Within DFT-PBEsol, HfO2 (hafnium oxide) (Pbcn, no. 60) is found to have a computed bandgap energy of 4.68 eV. As measured, HfO2 (P21/c) has a band gap of 5.9 eV.